DFT results

Compound  Space group  Case  lab value  Functional  Remark  Result
Ba4HfO6  R-3c  -  -  PBE  -  unit-cell parameter a 10.45 angstrom; c-axis length 12.93 angstrom; D<sub>calc</sub> 6.710 g cm⁻³; average distance from each atom to its closest neighbor 2.366 angstrom; shortest O nearest-neighbour distance 2.132 angstrom; longest O bond length in the first coordination shell 2.132 angstrom
In2GeSiO7  Cm  -  -  PBEsol  doubtful  unit-cell parameter a 6.520 angstrom
natrotantite (Na<sub>2</sub>Ta<sub>4</sub>O<sub>11</sub>)  -  -  a = 6.209, c = 36.619 Å (natrotantite), density 7.706 g/cm³ (natrotantite, calculated from X-ray cell)  r²SCAN  -  unit-cell parameter a 6.222 angstrom; c-axis length 36.73 angstrom; D<sub>calc</sub> 7.653 g cm⁻³; average distance from each atom to its closest neighbor 2.037 angstrom
WMoN2  P-3m1  +1% biaxial strain in the (11-20) plane  -  r²SCAN  -  unit-cell parameter a 2.863 angstrom; c-axis length 17.38 angstrom; D<sub>calc</sub> 12.54 g cm⁻³; average distance from each atom to its closest neighbor 2.179 angstrom; shortest N nearest-neighbour distance 2.171 angstrom; longest N bond length in the first coordination shell 2.217 angstrom
Eu1 Na1 Zn2  P4/mmm, no. 123  -  -  PBE  -  unit-cell parameter a 3.675 angstrom; c-axis length 7.393 angstrom; D<sub>calc</sub> 5.083 g cm⁻³; average distance from each atom to its closest neighbor 3.186 angstrom; shortest Zn nearest-neighbour distance 3.183 angstrom; longest Zn bond length in the first coordination shell 3.196 angstrom
S10 Sn4 Ta1  P-3m1, no. 164  -  -  rVV10  -  unit-cell parameter a 3.674 angstrom; c-axis length 29.34 angstrom; D<sub>calc</sub> 4.727 g cm⁻³; average distance from each atom to its closest neighbor 2.594 angstrom; shortest S nearest-neighbour distance 2.552 angstrom; longest S bond length in the first coordination shell 2.606 angstrom
Bi3SbSe3Te3  R3m  -  -  PBE+D3(BJ)  -  unit-cell parameter a 4.236 angstrom; c-axis length 58.35 angstrom; D<sub>calc</sub> 7.517 g cm⁻³; average distance from each atom to its closest neighbor 2.983 angstrom
As2 Pb1 Si1  P3m1, no. 156  -  -  LDA  -  unit-cell parameter a 4.336 angstrom; c-axis length 6.398 angstrom; D<sub>calc</sub> 6.140 g cm⁻³; average distance from each atom to its closest neighbor 2.506 angstrom
Al6 Fe6 Y1  Immm, no. 71  -  -  PBE  -  unit-cell parameter a 4.987 angstrom; unit-cell parameter b 8.504 angstrom; c-axis length 8.630 angstrom
GaVC2  P3m1  -  -  PBE  -  unit-cell parameter a 3.306 angstrom; c-axis length 15.91 angstrom; D<sub>calc</sub> 4.787 g cm⁻³; average distance from each atom to its closest neighbor 1.939 angstrom; shortest V nearest-neighbour distance 1.796 angstrom; longest V bond length in the first coordination shell 2.012 angstrom
BaMoP2O8  C2/m  -2% uniaxial strain along [001]  BaMoP2O8 (C2/m): a = 8.211, b = 5.276, c = 7.816 Å (diffraction structure refinement, on the paper's own axes)  PBEsol  -  unit-cell parameter a 8.423 angstrom; unit-cell parameter b 5.304 angstrom; c-axis length 7.612 angstrom; D<sub>calc</sub> 4.142 g cm⁻³; average distance from each atom to its closest neighbor 1.677 angstrom; shortest Ba nearest-neighbour distance 2.759 angstrom
AlBN2  P-6m2  -  -  rVV10  -  unit-cell parameter a 2.879 angstrom; c-axis length 7.034 angstrom; D<sub>calc</sub> 2.165 g cm⁻³; average distance from each atom to its closest neighbor 1.662 angstrom; shortest Al nearest-neighbour distance 1.662 angstrom; longest Al bond length in the first coordination shell 1.662 angstrom
Ga4 Se3 Te1  P2/m, no. 10  (001)-plane biaxial strain: +1.5%  -  r²SCAN+D3(BJ)  -  unit-cell parameter a 6.723 angstrom; unit-cell parameter b 3.902 angstrom; c-axis length 16.23 angstrom; D<sub>calc</sub> 5.020 g cm⁻³; average distance from each atom to its closest neighbor 2.475 angstrom; shortest Te nearest-neighbour distance 2.631 angstrom
Ba2 In1 O6 V1  P4/mmm, no. 123  -  -  PBEsol  -  unit-cell parameter a 4.055 angstrom; c-axis length 8.151 angstrom; D<sub>calc</sub> 6.646 g cm⁻³; average distance from each atom to its closest neighbor 2.124 angstrom
Hf1 La1 O6 Sr2  Fm-3m, no. 225  -  -  r²SCAN  -  unit-cell parameter a 8.662 angstrom; D<sub>calc</sub> 6.016 g cm⁻³; average distance from each atom to its closest neighbor 2.271 angstrom
Mo1 O1 S1  F-43m, no. 216  -  -  PBE  -  unit-cell parameter a 5.527 angstrom; D<sub>calc</sub> 5.664 g cm⁻³; average distance from each atom to its closest neighbor 2.393 angstrom; shortest Mo nearest-neighbour distance 2.393 angstrom; longest Mo bond length in the first coordination shell 2.393 angstrom